DFT results

[HSE06 hybrid DFT] In₃Rh₂Fe in P4/mmm (remark: not the ground state): enthalpy of formation = -0.35 eV/atom
[DFT-LDA] GaAuS₂ in I-42d: enthalpy of formation = -0.45 eV/atom
[PET-MAD-S 1.6 (machine-learned potential)] Bi₂Ag₂CuFr₃ in C2/m, C2/m chemical order, 33% hetero-pairs: enthalpy of formation = -0.22 eV/atom
[vdW-DF3-opt1] Al₂Ga₂NAs₃ in P3m1 (remark: doubtful: it includes the strain energy of another functional's geometry): enthalpy of formation = -0.37 eV/atom
[DFT (PBEsol)] Ga₂Pd₉Ta in I4/mmm, I4/mmm chemical order, 56% hetero-pairs: enthalpy of formation = -0.54 eV/atom
[r2SCAN+rVV10] FePdNi in P-6m2 (remark: doubtful: it includes the strain energy of another functional's geometry): enthalpy of formation = -0.02 eV/atom
[r2SCAN+SOC] Pt5Al3 in Cmmm: enthalpy of formation = -0.92 eV/atom; vs expt.: Pt5Al3 (Pbam): formation enthalpy = -704 kJ/mol (quoted from the de Boer and Pretorius compilations)
[DFT-LDA] Zr₂Si in I4/mcm (remark: doubtful: it includes the strain energy of another functional's geometry): enthalpy of formation = -0.82 eV/atom; vs expt.: formation enthalpy = -210 kJ/mol (298 K)
[HSE06 hybrid DFT] Bi₅Zr₃In in P6/mmm (remark: doubtful: it includes the strain energy of another functional's geometry): enthalpy of formation = -0.16 eV/atom
[SevenNet-0 (machine-learned potential)] BaTi2ZrO6 in P4/mmm: enthalpy of formation = -2.82 eV/atom
[DFT-LDA] NiCr₂Ge in P4/mmm: enthalpy of formation = -0.05 eV/atom
[HSE06 hybrid DFT] Hf₅P₄ in I4/m (remark: doubtful: it includes the strain energy of another functional's geometry): enthalpy of formation = -1.07 eV/atom